Relaxed structures from a DFT study of Rh on Al's site in LaAlO3 (R-3c)

They can include metastable forms and reference structures, such as a clean host or a free molecule. Learned potentials proposed many of the starting structures, and made any amorphous part.

A periodic cell (Al15La16O48Rh, charge -2), relaxed in HSE06:
80
Lattice="-5.3688 3.0997 8.7405 -5.3688 -3.0997 -8.7405 0 -6.1993 8.7405" pbc="T T T"
La -5.388 -3.06 -5.561
O -5.21 -4.653 -3.283
O -6.752 -2.448 -3.319
O -4.054 -2.201 -3.215
Al -5.361 -3.101 -2.191
La -5.39 -6.19 -1.086
O -6.662 -4.012 -1.14
O -3.983 -3.763 -1.06
La -8.089 -1.583 -1.074
O -5.572 -1.565 -1.091
La -2.638 -1.551 -1.059
Al -5.367 -0.017 0.001
O -6.727 -5.637 0.991
O -2.429 -3.085 1.005
O -9.376 -1.039 1.021
O -7.811 -3.161 1.124
La -5.362 -3.105 1.075
O -4.138 -0.957 1.086
O -6.764 -0.637 1.117
O -4.053 -5.18 1.213
O -1.553 -0.537 1.151
O -4.89 -7.638 1.567
Al -8.041 -1.558 2.184
Al -2.705 -1.557 2.176
Al -5.343 -6.112 2.293
O -6.713 -7.096 3.24
O -3.946 -2.546 3.199
O -1.26 -2.169 3.24
O -8.31 0.053 3.234
La -8.119 -4.675 3.272
O -5.693 -4.585 3.255
La -2.625 -4.641 3.271
O -9.319 -2.469 3.252
O -6.648 -2.104 3.328
La -5.384 0.037 3.255
O -2.926 -0.033 3.338
O -3.965 -6.589 3.594
Al -2.683 -7.726 4.395
Al -5.373 -3.102 4.352
O -6.749 0.528 5.318
O -7.817 -6.15 5.376
O -4.118 -4.102 5.391
O -9.464 -3.997 5.411
O -1.457 -3.688 5.397
O -5.061 -1.578 5.396
La -8.107 -1.549 5.428
La -2.637 -1.531 5.449
La -5.38 -6.239 5.507
O -6.781 -3.661 5.519
O -2.369 -6.255 5.586
O -4.068 0.948 5.56
Al -8.03 -4.637 6.517
Al -2.719 -4.625 6.514
Al -5.391 -0.152 6.498
O -9.207 -5.683 7.418
O -6.725 -1.222 7.436
O -3.963 -5.576 7.636
O -6.615 -5.287 7.647
O -1.36 -4.978 7.644
O -2.95 -3.051 7.569
O -8.352 -3.205 7.731
La -5.367 -3.148 7.655
O -3.954 -0.682 7.683
O -5.786 1.058 7.689
Rh -0.025 -6.09 8.612
Al -8.055 -1.593 8.723
Al -2.682 -1.576 8.724
La -8.082 -4.695 9.796
O -5.173 -4.663 9.838
La -2.66 -4.64 9.804
O -6.748 -2.474 9.78
La -5.348 0.025 9.769
O -4.051 -2.216 9.881
Al -5.382 -3.109 10.925
O -6.699 -4.003 11.961
O -5.534 -1.56 12.013
O -4.018 -3.766 12.071
Al -2.692 -4.642 13.113
Al -5.375 0.009 13.079
La -5.332 -3.121 14.297

A periodic cell (Al15La16O48Rh, charge +4, net moment 4 μB), relaxed in HSE06 with forces of up to 0.11 eV/Å left:
80
Lattice="-5.3688 3.0997 8.7405 -5.3688 -3.0997 -8.7405 0 -6.1993 8.7405" pbc="T T T"
Rh -5.368 -3.098 -8.738
La -5.38 -3.103 -5.363
O -5.233 -4.647 -3.276
O -6.771 -2.438 -3.278
O -4.084 -2.213 -3.271
Al -5.367 -3.096 -2.187
La -5.41 -6.082 -1.154
O -6.66 -3.966 -1.097
O -3.974 -3.776 -1.087
La -7.966 -1.624 -1.127
La -2.794 -1.576 -1.125
O -5.476 -1.548 -1.095
O -5.123 -7.769 1.08
O -6.755 -5.586 1.063
O -4.083 -5.332 1.081
O -7.899 -3.11 1.117
La -5.39 -3.064 1.102
O -2.525 -3.058 1.063
O -9.525 -0.965 1.079
O -4.104 -0.892 1.11
O -6.811 -0.667 1.072
O -1.431 -0.547 1.102
Al -5.393 -6.19 2.222
Al -8.005 -1.577 2.226
Al -2.73 -1.578 2.225
O -6.641 -7.132 3.238
O -1.251 -2.187 3.245
O -8.228 0.004 3.244
O -3.97 -6.828 3.292
La -2.671 -4.651 3.312
La -8.075 -4.646 3.274
O -5.526 -4.632 3.257
O -9.307 -2.457 3.288
O -3.945 -2.491 3.278
O -6.615 -2.178 3.296
La -5.352 -0.001 3.292
O -2.843 -0.023 3.3
Al -2.687 -7.745 4.371
Al -5.351 -3.077 4.37
Al 0 -3.101 4.371
Al -2.685 1.547 4.371
O -7.893 -6.186 5.439
La -8.056 -1.515 5.429
La -2.69 -1.549 5.449
O -6.769 0.64 5.447
La -5.375 -6.211 5.463
O -2.518 -6.2 5.494
O -9.488 -4.016 5.512
O -4.137 -4.029 5.455
O -6.803 -3.717 5.474
O -1.435 -3.743 5.454
O -5.183 -1.559 5.458
O -4.1 0.927 5.51
Al -8.028 -4.67 6.515
Al -2.739 -4.625 6.517
Al -5.366 -0.055 6.52
O -9.299 -5.647 7.644
O -6.643 -5.294 7.635
La -5.341 -3.1 7.637
O -2.828 -3.092 7.629
O -6.646 -0.915 7.618
O -3.926 -5.541 7.67
O -1.212 -5.237 7.662
O -8.219 -3.123 7.695
O -3.982 -0.62 7.685
O -5.61 1.57 7.67
Al -5.371 -6.195 8.74
Al -2.686 -1.55 8.744
Al -8.023 -1.503 8.738
O -5.27 -4.643 9.833
O -6.766 -2.407 9.839
O -4.077 -2.231 9.844
La -7.925 -4.633 9.892
La -2.785 -4.591 9.868
La -5.374 -0.112 9.873
Al -5.373 -3.099 10.93
O -6.654 -3.988 12.012
O -3.97 -3.77 12.019
O -5.494 -1.555 12.026
La -5.373 -3.112 14.108

A periodic cell (Al15La16O48Rh, charge +4), relaxed in DD-RSH-CAM:
80
Lattice="-5.3688 3.0997 8.7405 -5.3688 -3.0997 -8.7405 0 -6.1993 8.7405" pbc="T T T"
Rh -5.369 -3.1 -8.73
La -5.341 -3.073 -5.411
Al -5.368 -6.199 -4.361
Al -8.053 -1.549 -4.36
Al -2.684 -1.549 -4.361
O -5.255 -4.645 -3.272
O -6.761 -2.415 -3.264
O -4.077 -2.223 -3.256
Al -5.367 -3.096 -2.18
La -5.393 -6.117 -1.087
O -6.662 -3.959 -1.092
O -3.973 -3.797 -1.089
La -7.994 -1.611 -1.076
O -5.463 -1.56 -1.073
La -2.752 -1.57 -1.139
Al -8.052 -4.649 0.01
Al -2.683 -4.649 0.01
Al -5.368 0.001 0.01
O -5.13 -7.748 1.136
O -6.752 -5.554 1.072
O -4.074 -5.286 1.129
O -7.907 -3.119 1.123
La -5.386 -3.104 1.146
O -2.541 -3.05 1.069
O -9.478 -0.989 1.089
O -4.074 -0.865 1.118
O -6.78 -0.672 1.095
O -1.393 -0.573 1.112
Al -5.368 -6.168 2.22
Al -8.02 -1.566 2.219
Al -2.722 -1.568 2.231
O -1.262 -2.205 3.247
O -6.651 -7.095 3.264
O -3.976 -6.843 3.323
La -8.036 -4.643 3.281
O -5.524 -4.642 3.291
La -2.709 -4.647 3.326
O -3.961 -2.462 3.283
O -9.31 -2.45 3.31
O -6.632 -2.196 3.299
O -8.201 0.007 3.264
La -5.371 -0.006 3.312
O -2.809 -0.021 3.302
Al -5.368 -3.099 4.381
La -8.027 -1.552 5.432
O -6.762 0.645 5.439
O -7.929 -6.176 5.459
La -5.367 -6.191 5.45
O -2.536 -6.204 5.494
O -9.476 -3.992 5.519
O -4.104 -4.002 5.46
O -6.776 -3.736 5.477
O -1.425 -3.75 5.454
O -5.212 -1.556 5.469
La -2.701 -1.554 5.481
O -4.083 0.897 5.499
Al -8.014 -4.631 6.53
Al -2.717 -4.632 6.541
Al -5.367 -0.029 6.54
O -6.661 -5.335 7.641
La -5.347 -3.096 7.613
O -2.827 -3.082 7.639
O -6.659 -0.915 7.633
O -5.609 1.548 7.626
O -9.345 -5.627 7.654
O -3.954 -5.529 7.664
O -1.257 -5.215 7.669
O -8.193 -3.149 7.693
O -3.985 -0.645 7.69
O -5.273 -4.639 9.833
La -2.741 -4.588 9.836
O -6.761 -2.401 9.849
La -5.344 -0.081 9.845
La -7.988 -4.626 9.901
O -4.072 -2.239 9.853
Al -5.369 -3.103 10.941
O -6.66 -3.976 12.015
O -3.975 -3.783 12.024
O -5.481 -1.554 12.033
La -5.395 -3.126 14.17

A periodic cell (Al15La16O48Rh, charge +4, net moment 2 μB), relaxed in DD-RSH-CAM with forces of up to 0.11 eV/Å left:
80
Lattice="-5.3688 3.0997 8.7405 -5.3688 -3.0997 -8.7405 0 -6.1993 8.7405" pbc="T T T"
Rh -5.364 -3.097 -8.732
La -5.358 -3.083 -5.378
Al -5.372 -6.184 -4.354
O -5.258 -4.632 -3.284
O -6.773 -2.425 -3.275
O -4.083 -2.207 -3.249
Al -5.355 -3.115 -2.175
La -2.716 -1.581 -1.199
La -5.47 -6.116 -1.1
O -6.663 -3.953 -1.086
O -3.951 -3.85 -1.122
La -7.99 -1.631 -1.095
O -5.423 -1.563 -1.002
Al -2.69 -4.564 0.05
O -2.547 -2.998 1.045
O -5.128 -7.732 1.114
O -6.76 -5.536 1.084
O -4.081 -5.265 1.131
La -5.425 -3.165 1.149
O -7.916 -3.116 1.121
O -9.479 -0.984 1.1
O -4.048 -0.854 1.132
O -6.786 -0.652 1.095
O -1.378 -0.571 1.101
Al -5.364 -6.167 2.221
Al -8.018 -1.576 2.219
Al -2.669 -1.624 2.273
O -6.654 -7.124 3.246
O -2.889 -0.027 3.205
O -3.972 -6.844 3.319
O -5.543 -4.661 3.305
La -2.688 -4.668 3.323
La -8.055 -4.642 3.285
O -9.304 -2.459 3.314
O -3.951 -2.494 3.272
O -6.62 -2.192 3.287
O -1.248 -2.191 3.264
O -8.205 0.003 3.279
La -5.409 0.007 3.364
Al -2.691 -7.74 4.384
Al -5.368 -3.105 4.38
La -5.361 -6.194 5.439
La -8.048 -1.538 5.418
O -6.768 0.653 5.448
O -7.91 -6.189 5.452
O -2.528 -6.202 5.486
O -4.102 -4.011 5.459
O -1.416 -3.75 5.466
O -6.779 -3.728 5.477
O -5.202 -1.555 5.469
La -2.692 -1.554 5.471
O -4.088 0.894 5.482
O -9.453 -3.946 5.594
Al -7.993 -4.687 6.484
Al -2.722 -4.638 6.538
Al -5.363 -0.039 6.548
La -5.316 -3.064 7.62
O -2.808 -3.075 7.633
O -6.654 -0.911 7.636
O -5.585 1.551 7.623
O -9.334 -5.637 7.658
O -3.962 -5.534 7.662
O -6.682 -5.261 7.662
O -1.266 -5.226 7.673
O -8.183 -3.163 7.683
O -3.974 -0.642 7.681
Al -5.426 -6.141 8.71
Al -2.696 -1.54 8.752
O -6.795 -2.462 9.783
O -4.087 -2.24 9.839
O -5.22 -4.687 9.866
La -2.724 -4.56 9.86
La -5.342 -0.075 9.866
La -8.003 -4.67 9.957
Al -5.362 -3.116 10.936
O -6.663 -3.982 12.012
O -3.97 -3.755 12.04
O -5.494 -1.554 12.032
Al -2.694 -4.635 13.115
La -5.375 -3.104 14.149

A periodic cell (Al15La16O48Rh, charge +3, net moment 1 μB), relaxed in DD-RSH-CAM with forces of up to 0.17 eV/Å left:
80
Lattice="-5.3688 3.0997 8.7405 -5.3688 -3.0997 -8.7405 0 -6.1993 8.7405" pbc="T T T"
La -5.388 -3.119 -5.379
Al -5.37 -6.197 -4.369
Al -8.041 -1.556 -4.361
O -5.33 -4.592 -3.35
O -4.09 -2.2 -3.273
O -6.773 -2.332 -3.193
Al -5.369 -3.096 -2.186
O -3.951 -3.888 -1.187
La -5.391 -6.115 -1.146
O -6.638 -3.982 -1.077
La -8.01 -1.658 -1.103
La -2.739 -1.585 -1.105
O -5.426 -1.584 -1.018
Al -8.049 -4.65 0.009
Al -5.314 -0.045 0.047
O -5.335 -7.675 0.917
O -8.056 -3.026 1
O -2.64 -3.002 0.982
O -4.112 -5.298 1.097
La -5.361 -3.109 1.111
O -6.821 -0.625 1.061
O -1.505 -0.544 1.07
O -6.785 -5.416 1.203
O -4.131 -0.784 1.235
O -9.539 -0.766 1.297
Al -5.376 -6.149 2.214
Al -8.015 -1.564 2.21
Al -2.714 -1.565 2.214
O -6.596 -2.337 3.145
O -6.629 -7.128 3.247
O -3.973 -7.006 3.167
O -1.237 -2.296 3.157
La -8.03 -4.623 3.277
La -2.675 -4.63 3.274
O -9.286 -2.47 3.313
O -3.927 -2.49 3.297
La -5.368 -0.016 3.286
O -5.405 -4.725 3.399
O -8.055 -0.079 3.396
O -2.742 -0.08 3.395
Al -5.371 -3.094 4.372
Al -8.039 1.546 4.375
O -2.666 -6.111 5.336
O -5.327 -1.455 5.333
La -5.286 -6.209 5.388
O -7.913 -6.113 5.419
O -1.454 -3.719 5.433
La -2.689 -1.556 5.444
O -6.816 -3.688 5.452
La -8.051 -1.53 5.452
O -4.104 0.961 5.513
O -9.515 -3.902 5.583
O -4.144 -3.864 5.594
O -6.772 0.824 5.601
Al -8.079 -4.582 6.494
Al -2.72 -4.631 6.53
Al -5.368 -0.032 6.515
O -1.195 -5.424 7.443
O -6.62 -5.401 7.539
O -3.958 -0.783 7.54
La -5.323 -3.016 7.619
O -6.628 -0.905 7.637
O -9.226 -5.656 7.667
O -3.917 -5.588 7.668
O -8.062 -3.231 7.781
O -2.687 -3.181 7.756
O -5.411 1.477 7.836
Rh -10.734 -6.192 8.736
Al -8.048 -1.551 8.749
O -5.397 -4.574 9.659
O -4.105 -2.213 9.823
La -8.021 -4.619 9.91
La -2.754 -4.587 9.86
O -6.79 -2.3 9.943
La -5.373 -0.07 9.907
Al -5.381 -3.088 10.918
O -3.956 -3.867 11.932
O -6.632 -4.011 12.006
O -5.4 -1.608 12.099
La -5.386 -3.094 14.114

A periodic cell (Al15La16O48Rh, charge +2, net moment 2 μB), relaxed in DD-RSH-CAM:
80
Lattice="-5.3688 3.0997 8.7405 -5.3688 -3.0997 -8.7405 0 -6.1993 8.7405" pbc="T T T"
La -5.361 -3.091 -5.396
Al -2.685 -1.55 -4.369
O -5.22 -4.643 -3.284
O -6.775 -2.441 -3.282
O -4.091 -2.197 -3.263
Al -5.37 -3.102 -2.189
La -5.364 -6.108 -1.112
O -6.662 -3.983 -1.111
O -3.971 -3.773 -1.093
La -7.98 -1.614 -1.104
O -5.499 -1.559 -1.086
La -2.772 -1.584 -1.127
Al -2.686 -4.649 0.001
Al -5.37 0 0
Rh 0 0.001 0.001
O -5.094 -7.752 1.119
O -6.764 -5.581 1.06
O -4.089 -5.259 1.132
O -7.87 -3.113 1.111
La -5.368 -3.103 1.115
O -2.498 -3.048 1.05
O -9.503 -1.017 1.075
O -4.094 -0.9 1.102
O -6.802 -0.643 1.087
O -1.407 -0.538 1.101
Al -5.369 -6.159 2.214
Al -8.018 -1.57 2.214
Al -2.724 -1.577 2.219
O -6.642 -7.127 3.241
O -1.25 -2.174 3.244
O -3.963 -6.816 3.315
La -2.688 -4.655 3.291
La -8.057 -4.642 3.286
O -5.571 -4.646 3.29
O -9.301 -2.474 3.291
O -3.949 -2.5 3.265
O -6.615 -2.168 3.291
O -8.236 0.003 3.257
La -5.361 -0.001 3.287
O -2.852 -0.022 3.294
Al -5.369 -3.099 4.372
Al -0.001 -3.1 4.371
Al -2.686 1.55 4.371
O -7.888 -6.177 5.448
La -8.052 -1.544 5.45
O -6.776 0.617 5.428
La -5.379 -6.198 5.455
O -2.504 -6.203 5.486
O -9.488 -4.026 5.497
O -4.123 -4.034 5.452
O -6.79 -3.7 5.476
O -1.438 -3.727 5.451
O -5.169 -1.553 5.454
La -2.683 -1.559 5.456
O -4.098 0.928 5.502
Al -8.015 -4.623 6.523
Al -2.72 -4.63 6.529
Al -5.37 -0.04 6.529
O -9.332 -5.661 7.642
O -6.645 -5.3 7.638
La -5.369 -3.1 7.627
O -2.869 -3.087 7.632
O -6.65 -0.941 7.61
O -5.646 1.553 7.625
O -3.936 -5.558 7.655
O -1.236 -5.183 7.669
O -8.24 -3.151 7.691
O -3.976 -0.619 7.683
Al -2.686 -1.55 8.742
O -5.239 -4.641 9.828
La -2.76 -4.584 9.847
O -6.768 -2.426 9.834
La -7.965 -4.616 9.869
O -4.078 -2.217 9.854
La -5.375 -0.092 9.855
Al -5.37 -3.099 10.931
O -6.648 -4.002 12.007
O -3.966 -3.758 12.025
O -5.519 -1.557 12.026
La -5.378 -3.109 14.14

A periodic cell (Al15La16O48Rh, charge +1, net moment 1 μB), relaxed in DD-RSH-CAM:
80
Lattice="-5.3688 3.0997 8.7405 -5.3688 -3.0997 -8.7405 0 -6.1993 8.7405" pbc="T T T"
La -5.371 -3.086 -5.432
Al -2.685 -1.55 -4.369
O -5.213 -4.643 -3.284
O -6.78 -2.45 -3.277
O -4.095 -2.187 -3.263
Al -5.367 -3.1 -2.189
La -5.36 -6.132 -1.094
O -6.648 -4.004 -1.108
O -3.961 -3.76 -1.095
La -8.003 -1.598 -1.106
O -5.516 -1.559 -1.085
La -2.738 -1.575 -1.109
Al -2.686 -4.65 0.001
Al -5.37 0 0.001
Rh -0.001 0 0.001
O -5.081 -7.699 1.128
O -6.777 -5.576 1.071
O -4.093 -5.232 1.137
O -7.868 -3.106 1.103
La -5.37 -3.099 1.111
O -2.491 -3.059 1.05
O -9.509 -1.007 1.095
O -4.123 -0.915 1.113
O -6.818 -0.627 1.08
O -1.468 -0.53 1.143
Al -5.367 -6.167 2.208
Al -8.029 -1.564 2.206
Al -2.708 -1.563 2.204
O -6.641 -7.135 3.249
O -3.955 -6.799 3.324
La -2.68 -4.652 3.289
La -8.06 -4.646 3.286
O -5.579 -4.648 3.293
O -9.296 -2.481 3.291
O -3.939 -2.509 3.266
O -6.612 -2.159 3.283
O -1.246 -2.175 3.251
O -8.249 0.005 3.256
La -5.365 0.005 3.284
O -2.872 -0.026 3.315
Al -5.369 -3.1 4.372
Al -0.001 -3.1 4.371
Al -2.685 1.549 4.371
O -7.867 -6.175 5.428
O -5.161 -1.551 5.449
O -6.785 0.599 5.418
La -5.375 -6.204 5.459
O -2.491 -6.205 5.486
O -9.494 -4.025 5.491
O -4.126 -4.041 5.459
O -6.801 -3.691 5.476
O -1.443 -3.718 5.452
La -2.681 -1.554 5.456
La -8.06 -1.547 5.454
O -4.098 0.935 5.493
Al -8.031 -4.637 6.538
Al -2.71 -4.636 6.536
Al -5.373 -0.032 6.535
O -9.271 -5.67 7.6
O -6.616 -5.285 7.629
O -1.23 -5.193 7.648
La -5.367 -3.103 7.63
O -2.87 -3.094 7.639
O -6.646 -0.969 7.606
O -5.658 1.499 7.615
O -3.921 -5.574 7.663
O -8.247 -3.141 7.692
O -3.963 -0.624 7.672
Al -2.685 -1.55 8.742
O -5.223 -4.641 9.827
La -2.737 -4.602 9.849
O -6.777 -2.439 9.836
O -4.091 -2.196 9.85
La -5.378 -0.067 9.837
La -8 -4.626 9.852
Al -5.372 -3.099 10.931
O -6.644 -4.012 12.005
O -3.96 -3.75 12.02
O -5.527 -1.557 12.026
La -5.368 -3.113 14.175

A periodic cell (Al15La16O48Rh), relaxed in DD-RSH-CAM:
80
Lattice="-5.3688 3.0997 8.7405 -5.3688 -3.0997 -8.7405 0 -6.1993 8.7405" pbc="T T T"
La -5.37 -3.093 -5.478
Al -2.685 -1.55 -4.369
O -5.207 -4.641 -3.285
O -6.787 -2.458 -3.278
O -4.1 -2.18 -3.265
Al -5.369 -3.099 -2.189
La -5.365 -6.164 -1.091
O -6.638 -4.018 -1.106
O -3.95 -3.74 -1.094
La -8.026 -1.569 -1.089
O -5.531 -1.557 -1.087
La -2.714 -1.557 -1.09
Al -2.685 -4.65 0.001
Al -5.37 0 0.001
Rh -0.001 0 0.001
O -5.086 -7.679 1.13
O -6.786 -5.592 1.066
O -4.1 -5.225 1.132
O -7.847 -3.12 1.112
La -5.372 -3.103 1.104
O -2.489 -3.071 1.057
O -9.481 -1.047 1.141
O -4.151 -0.935 1.121
O -6.817 -0.615 1.077
O -1.533 -0.551 1.153
Al -5.367 -6.173 2.204
Al -8.033 -1.566 2.204
Al -2.708 -1.56 2.203
O -6.637 -7.152 3.244
O -3.949 -6.791 3.322
La -8.064 -4.656 3.284
O -5.589 -4.651 3.289
La -2.671 -4.656 3.284
O -9.279 -2.499 3.313
O -3.929 -2.523 3.27
O -1.235 -2.172 3.252
O -6.601 -2.145 3.281
O -8.249 0.007 3.264
La -5.366 0.017 3.282
O -2.891 -0.031 3.332
Al -5.37 -3.1 4.371
Al -0.001 -3.1 4.371
Al -2.685 1.55 4.371
O -7.848 -6.169 5.411
O -1.461 -3.7 5.429
O -6.791 0.591 5.421
La -5.373 -6.216 5.46
O -2.491 -6.207 5.479
O -4.138 -4.055 5.46
O -9.504 -4.028 5.491
O -6.811 -3.677 5.472
La -8.068 -1.544 5.458
O -5.15 -1.549 5.452
La -2.677 -1.544 5.46
O -4.102 0.952 5.498
Al -8.031 -4.64 6.539
Al -2.706 -4.634 6.538
Al -5.372 -0.027 6.538
O -9.206 -5.649 7.59
O -6.588 -5.265 7.622
O -1.258 -5.152 7.601
La -5.367 -3.099 7.637
O -2.892 -3.08 7.63
O -6.64 -0.975 7.61
O -5.652 1.478 7.612
O -3.922 -5.585 7.665
O -8.25 -3.128 7.686
O -3.953 -0.608 7.677
Al -2.685 -1.55 8.741
La -8.025 -4.642 9.832
O -5.208 -4.642 9.829
La -2.713 -4.63 9.832
O -6.788 -2.459 9.836
O -4.101 -2.182 9.848
La -5.374 -0.036 9.833
Al -5.37 -3.101 10.932
O -6.639 -4.02 12.007
O -3.953 -3.742 12.02
O -5.533 -1.558 12.027
La -5.37 -3.105 14.22

A periodic cell (Al15La16O48Rh, charge -1, net moment 1 μB), relaxed in DD-RSH-CAM:
80
Lattice="-5.3688 3.0997 8.7405 -5.3688 -3.0997 -8.7405 0 -6.1993 8.7405" pbc="T T T"
La -5.392 -3.074 -5.524
O -5.189 -4.657 -3.277
O -6.73 -2.46 -3.345
O -4.043 -2.207 -3.212
Al -5.367 -3.109 -2.195
O -6.685 -4.011 -1.159
La -5.385 -6.204 -1.067
La -8.062 -1.572 -1.083
O -5.571 -1.56 -1.101
La -2.699 -1.56 -1.086
O -3.999 -3.749 -1.042
Al -5.371 -0.007 -0.004
O -6.744 -5.584 1.004
O -2.422 -3.06 1.024
O -9.386 -1.104 1.049
O -7.804 -3.15 1.13
La -5.367 -3.101 1.088
O -4.106 -0.938 1.058
O -6.759 -0.637 1.124
O -4.989 -7.553 1.233
O -4.036 -5.152 1.224
O -1.499 -0.555 1.254
Al -5.354 -6.13 2.234
Al -8.038 -1.573 2.197
Al -2.705 -1.564 2.197
O -6.699 -7.137 3.196
O -3.974 -2.53 3.199
O -8.324 0.034 3.211
La -8.098 -4.668 3.281
La -2.652 -4.654 3.289
O -5.658 -4.63 3.287
O -9.326 -2.492 3.266
O -1.287 -2.188 3.309
O -6.655 -2.131 3.344
La -5.375 0.017 3.256
O -2.934 -0.038 3.335
O -3.992 -6.728 3.459
Al -5.371 -3.107 4.366
Al -8.055 1.542 4.366
Al -2.686 1.542 4.366
O -6.749 0.514 5.273
O -7.808 -6.176 5.397
O -4.086 -4.084 5.389
O -9.454 -4.026 5.423
La -8.09 -1.56 5.443
O -5.084 -1.584 5.446
La -5.368 -6.231 5.476
O -2.418 -6.249 5.521
O -6.767 -3.684 5.534
O -1.416 -3.722 5.467
La -2.643 -1.547 5.451
O -4.042 0.923 5.536
Al -8.036 -4.65 6.535
Al -2.704 -4.641 6.536
Al -5.387 -0.084 6.498
O -9.242 -5.659 7.479
O -6.705 -1.062 7.509
O -5.752 1.339 7.498
O -3.982 -5.578 7.608
La -5.373 -3.115 7.645
O -2.936 -3.064 7.603
O -6.635 -5.276 7.674
O -1.356 -5.11 7.684
O -8.319 -3.154 7.708
O -3.997 -0.63 7.729
Al -8.055 -1.557 8.736
Al -2.686 -1.557 8.737
Rh -5.371 3.092 8.736
La -8.042 -4.654 9.819
O -5.169 -4.655 9.834
La -2.679 -4.642 9.816
O -6.742 -2.464 9.774
La -5.355 -0.011 9.799
O -4.056 -2.203 9.891
Al -5.375 -3.105 10.927
O -6.698 -4.007 11.945
O -5.553 -1.557 12.009
O -4.012 -3.754 12.078
Al -5.371 -0.008 13.107
La -5.349 -3.139 14.257

A periodic cell (Al15La16O48Rh, charge +4, net moment 4 μB), relaxed in DD-RSH-CAM:
80
Lattice="-5.3688 3.0997 8.7405 -5.3688 -3.0997 -8.7405 0 -6.1993 8.7405" pbc="T T T"
La -5.382 -3.111 -5.363
O -5.245 -4.645 -3.275
O -6.768 -2.432 -3.282
O -4.088 -2.212 -3.284
Al -5.365 -3.09 -2.187
La -5.448 -6.076 -1.169
O -6.667 -3.948 -1.094
O -3.97 -3.757 -1.091
La -7.969 -1.628 -1.126
La -2.798 -1.568 -1.13
O -5.476 -1.534 -1.106
Al -8.054 -4.648 0.007
Al -2.642 -4.573 0.004
Rh -10.734 0.001 0.004
O -4.048 -5.402 1
O -5.152 -7.794 1.079
O -6.741 -5.583 1.058
O -7.912 -3.11 1.118
La -5.391 -3.064 1.101
O -2.545 -3.069 1.08
O -9.521 -0.947 1.072
O -4.094 -0.886 1.103
O -6.794 -0.687 1.08
O -1.416 -0.564 1.085
Al -5.398 -6.19 2.226
Al -8.001 -1.583 2.229
Al -2.733 -1.582 2.226
O -6.642 -7.121 3.242
O -5.499 -4.635 3.233
O -1.257 -2.196 3.245
O -3.967 -6.839 3.272
La -8.057 -4.642 3.277
La -2.671 -4.646 3.313
O -3.954 -2.467 3.284
O -9.313 -2.446 3.288
O -6.624 -2.198 3.297
O -8.206 -0.002 3.252
La -5.348 -0.001 3.294
O -2.827 -0.02 3.291
Al -2.687 -7.741 4.371
Al -10.733 -3.101 4.372
Al -5.362 -3.087 4.371
Al -2.685 1.545 4.37
O -7.901 -6.193 5.437
O -1.435 -3.756 5.447
La -8.058 -1.507 5.419
La -2.695 -1.543 5.443
La -5.372 -6.207 5.456
O -2.536 -6.196 5.491
O -9.481 -4.005 5.528
O -4.135 -4.016 5.454
O -6.815 -3.7 5.517
O -5.197 -1.554 5.453
O -6.766 0.656 5.455
O -4.097 0.912 5.508
Al -8.029 -4.694 6.501
Al -2.746 -4.623 6.511
Al -5.369 -0.061 6.519
O -6.665 -5.292 7.647
La -5.331 -3.103 7.638
O -2.812 -3.091 7.624
O -6.653 -0.917 7.613
O -9.314 -5.638 7.651
O -3.937 -5.524 7.667
O -1.212 -5.258 7.667
O -3.99 -0.633 7.684
O -5.593 1.584 7.683
O -8.252 -3.108 7.76
Al -5.374 -6.193 8.737
O -5.277 -4.647 9.837
O -6.746 -2.39 9.842
O -4.06 -2.242 9.849
La -7.913 -4.64 9.915
La -2.787 -4.597 9.871
La -5.364 -0.116 9.882
Al -5.366 -3.096 10.931
O -6.654 -3.978 12.017
O -3.969 -3.777 12.021
O -5.475 -1.556 12.034
La -5.376 -3.116 14.106

A periodic cell (Al15La16O48Rh, charge +4, net moment 2 μB), relaxed in HSE06:
80
Lattice="-5.3688 3.0997 8.7405 -5.3688 -3.0997 -8.7405 0 -6.1993 8.7405" pbc="T T T"
La -5.343 -3.08 -5.39
Al -5.382 -6.171 -4.359
O -5.243 -4.634 -3.283
O -6.785 -2.432 -3.28
O -4.093 -2.196 -3.253
Al -5.357 -3.115 -2.179
La -2.734 -1.577 -1.167
La -5.432 -6.108 -1.08
O -6.662 -3.961 -1.093
O -3.959 -3.809 -1.113
La -7.991 -1.625 -1.086
O -5.436 -1.566 -1.012
Al -2.698 -4.595 0.019
Rh -10.733 -0.001 0.009
O -2.527 -3.025 1.039
O -5.118 -7.733 1.116
O -6.765 -5.546 1.083
O -4.089 -5.264 1.125
O -7.901 -3.111 1.118
La -5.404 -3.138 1.146
O -9.484 -0.997 1.104
O -6.79 -0.65 1.101
O -1.402 -0.561 1.112
O -4.06 -0.842 1.155
Al -5.368 -6.168 2.22
Al -8.021 -1.576 2.221
Al -2.681 -1.624 2.24
O -6.65 -7.137 3.243
O -2.882 -0.033 3.228
O -3.966 -6.836 3.313
O -5.551 -4.66 3.305
La -2.698 -4.668 3.32
La -8.042 -4.64 3.277
O -9.303 -2.469 3.312
O -3.948 -2.505 3.268
O -6.619 -2.189 3.292
O -1.249 -2.18 3.256
O -8.208 0.003 3.278
La -5.413 -0.001 3.339
Al -8.064 -7.718 4.378
Al -2.692 -7.741 4.383
Al -5.367 -3.105 4.381
O -7.905 -6.172 5.444
La -5.359 -6.188 5.447
La -8.045 -1.539 5.439
O -6.772 0.646 5.448
O -2.518 -6.202 5.488
O -4.107 -4.017 5.463
O -6.781 -3.716 5.486
O -1.419 -3.74 5.465
O -5.19 -1.553 5.458
La -2.697 -1.572 5.485
O -4.092 0.91 5.484
O -9.456 -3.953 5.584
Al -7.985 -4.677 6.522
Al -2.716 -4.636 6.54
Al -5.364 -0.04 6.543
O -9.314 -5.652 7.643
La -5.343 -3.082 7.624
O -2.827 -3.079 7.638
O -6.651 -0.929 7.624
O -5.604 1.543 7.625
O -3.941 -5.548 7.671
O -6.651 -5.297 7.652
O -1.25 -5.207 7.665
O -8.221 -3.16 7.673
O -3.972 -0.632 7.68
Al -5.395 -6.155 8.74
Al -2.694 -1.541 8.751
O -5.238 -4.655 9.85
La -2.738 -4.568 9.845
O -6.796 -2.446 9.808
O -4.09 -2.224 9.846
La -7.993 -4.659 9.927
La -5.347 -0.08 9.853
Al -5.356 -3.113 10.94
O -6.657 -3.986 12.013
O -3.964 -3.759 12.03
O -5.491 -1.558 12.05
La -5.391 -3.127 14.158
